First-principles data

Al<sub>3</sub>Ga<sub>3</sub>NP<sub>5</sub> (space group Pmm2, No. 25) / PBE / mean atomic volume 19 Å3/atom
NbO<sub>10</sub>Ta<sub>3</sub> (space group Pm, No. 6), uniaxial strain ε = +1% along [001] / PBE / a 6.838 angstrom / b-axis lattice constant 3.883 angstrom / c 7.813 angstrom / mass per unit volume 6.655 g/cm^3 / average nearest-neighbor distance ⟨d<sub>NN</sub>⟩ 1.943 angstrom / min. O–1NN distance 1.870 angstrom
SnO, sheet / HSE06 / computed minimum vertical band gap 3.074 eV
HfS<sub>4</sub>Ti (space group I-4m2, No. 119), biaxially strained by +1.5% in the (100) plane / LAK / energy relative to the unstrained structure 2.992 meV per atom / avg. in-plane stress (+ = tension) 1.472 GPa
CO<sub>6</sub>Si<sub>2</sub> (space group C2, No. 5) / SevenNet-l3i5 (machine-learned potential) / mean atomic volume 11 Å3/atom
hexagonal close-packed aluminum / PBE / θ<sub>D</sub> from the mean sound velocity 374.1 K; vs measured: Al (phase not stated): Debye temperature = 390 K (100 to 300 K, calorimetric, chosen to fit specific heat at 100-300 K)
Hf4Fe6CoGe6 (space group Im-3m) / PBE / net magnetization 0.3 Bohr magnetons per atom
NbSe<sub>5</sub>Ta (space group Pmm2, No. 25) / MACE-MPA-0 (machine-learned potential) / mean atomic volume 27 Å3/atom
SeTe<sub>2</sub>Zn<sub>3</sub> (space group Cmc2<sub>1</sub>, No. 36) / vdW-DF-cx / m<sub>e</sub>* 0.08 m_0
Fe<sub>2</sub>LaO<sub>6</sub>Ti (space group P3m1, No. 156) / r2SCAN+rVV10 / net magnetization 0.9 Bohr magnetons per atom
BrNW, two-dimensional structure / r2SCAN / density of states within about 0.2 eV of the Fermi energy 0.541 states/eV per atom
MgO<sub>2</sub>Zn (space group P3m1, No. 156), [1-100], [11-20] shear strain component = +4.5% / LDA / computed E<sub>g</sub> 1.6 eV; vs measured: MgO2Zn (alloy, P63mc): band gap = 4.5 eV (film)
ordered CdS<sub>0.25</sub>Se<sub>0.25</sub>Te<sub>0.5</sub> (space group P4/mmm) / SevenNet-l3i5 (machine-learned potential) / Hill shear modulus 23.50 GPa / VRH-averaged elastic modulus E 62.13 GPa / elastic constant C<sub>11</sub> 89.73 GPa / elastic constant C<sub>12</sub> 44.91 GPa / elastic constant C<sub>13</sub> 39.80 GPa / elastic constant C<sub>33</sub> 94.88 GPa
hcp silver / PBEsol / mean atomic volume 17 Å3/atom; vs measured: volume = 17.81 Å³/atom (diffraction)
Hg<sub>4</sub>S<sub>5</sub>Se<sub>3</sub>Zn<sub>4</sub> (space group Cm, No. 8), uniaxial strain ε = +1% along [100] / WC / energy relative to the unstrained structure 0.353 meV per atom / uniaxial normal stress (compression negative) 0.498 GPa
Hf<sub>3</sub>N<sub>4</sub>Nb (space group R-3m, No. 166), biaxially strained by -3% in the (0001) plane / PBE / mean atomic volume 11 Å3/atom